Ti2Al3Ru3 (R-3m) / DFT-r2SCAN / heat of formation -0.44 eV per atom
SmFe2C2 (I4/mmm) / PET-OMat-S (machine-learned potential) / bulk modulus 157 GPa
ReF6 (R-3), on the lattice of MnF6 / DFT-r2SCAN / DOS within ~0.2 eV of EF 0.734 states/eV per atom / near-EF spin polarization 100 % / maximum site-projected spin moment 0.554 μB
UIrAl (P-62m) / DFT-PBEsol / unit-cell edge length a 6.799 angstrom / lattice parameter c 4.076 angstrom / ρ 13.96 g/cm3 / mean nearest-neighbor separation 2.703 angstrom [measured: a = 6.958 Å (295 K)]
Ti4InO3 (P63/mmc), on the lattice of Ti4InN3 / DFT-r2SCAN / bulk modulus 190 GPa
CaYPd4Si2P2 (P4mm), +3% uniaxial strain along [110], other dimensions held / DFT-r2SCAN / mean nearest-neighbor separation 2.501 angstrom / shortest bond length from Ca to its first coordination sphere 3.083 angstrom / maximum first-shell Ca–neighbour separation r_max 3.279 angstrom
Pb2YSbO6 (Fm-3m) / DFT-r2SCAN / median photon energy of the optical transitions 6.409 eV
VCo3 (P63/mmc), -3% isotropic strain within the (0001) plane / MEAM (force field) / strain energy 20.88 meV/atom / mean in-plane stress σ∥ (positive = tensile) -10.53 GPa
Mn2CoGa3 (P4/mmm) / DFT-r2SCAN / ρ 8.068 g/cm3 / mean nearest-neighbor separation 2.562 angstrom / unit-cell edge length a 2.740 angstrom / lattice parameter c 10.36 angstrom / average of the 12 shortest interatomic distances from the Co site 2.557 angstrom
Re3HfS4Te4 (R3m) / DFT-r2SCAN / volume per atom 23.1 Å3/atom
LiFeS2 (I-42d) / PET-OMat-S (machine-learned potential) / bulk modulus 47 GPa
Nb5V2 (I4/mmm) / DFT (LDA) / DOS within ~0.2 eV of EF 1.549 states/eV per atom
InMgTiCl6 (P312) / optB86b-vdW (remark: doubtful: it includes the strain energy of another functional's geometry) / heat of formation -1.70 eV per atom
Ga2NP (Pmn21) / DFT-PBEsol / bulk modulus 115 GPa
Sr2Ir2GeSi (P4mm) / vdW-DF2 / DOS within ~0.2 eV of EF 0.550 states/eV per atom
Nb3SnS5Se3 (P3m1) / r²SCAN+rVV10 / ρ 5.115 g/cm3 / mean nearest-neighbor separation 2.543 angstrom / unit-cell edge length a 3.514 angstrom / lattice parameter c 24.12 angstrom / average of the 6 shortest interatomic distances from the Nb site 2.520 angstrom